Calculated properties

Within DFT (PBEsol), Pt6AgIn intermetallic (P4/mmm) (under biaxial strain of +2% in the (110) plane) is found to have an average DOS within approximately ±0.2 eV of the Fermi level of 0.911 states/eV per atom, a strain energy per atom of 11.95 meV atom⁻¹ and a mean in-plane stress (negative in compression) of 6.246 GPa.
Within r2SCAN+rVV10, the hafnium molybdenum nitride HfMoN2 (P-6m2) is found to have an average DOS within approximately ±0.2 eV of the Fermi level of 0.560 states/eV per atom.
Within DFT-LDA, a 2D sheet of TiHfSe2Te2 is found to have an average DOS within approximately ±0.2 eV of the Fermi level of 0.385 states/eV per atom.
the copper zinc oxide CuZnO2 (P4mm) was studied in DFT-LDA, where its average DOS within approximately ±0.2 eV of the Fermi level equals 0.221 states/eV per atom and its ⟨vF⟩ equals 5.388 10⁵ m/s.
rock-salt CrN (Fm-3m) was studied in LAK (remark: not the ground state), where its average DOS within approximately ±0.2 eV of the Fermi level equals 0.393 states/eV per atom, its spin polarization P close to the Fermi level equals 74.61 % and its largest local magnetic moment (spin contribution) equals 2.788 Bohr magnetons. Experiment gives CrN (Fm-3m) an ordered moment of 2.4 μB (for Cr, in the orthorhombic phase below the Néel point, by neutron diffraction).
Sc2Al2Sn intermetallic (P4/mbm) was studied in r2SCAN meta-GGA, where its average DOS within approximately ±0.2 eV of the Fermi level equals 0.403 states/eV per atom.
Within r2SCAN meta-GGA, the tungsten hafnium oxide WHfO4 (Cmmm) is found to have an average DOS within approximately ±0.2 eV of the Fermi level of 0.762 states/eV per atom.
the titanium niobium vanadium nitride Ti2NbVN4 (C2/m) (under biaxial strain of +1.6% in the (100) plane) was studied in DFT (PBEsol), where its average DOS within approximately ±0.2 eV of the Fermi level equals 0.488 states/eV per atom, its strain energy per atom equals 7.418 meV atom⁻¹ and its mean in-plane stress (negative in compression) equals 7.814 GPa.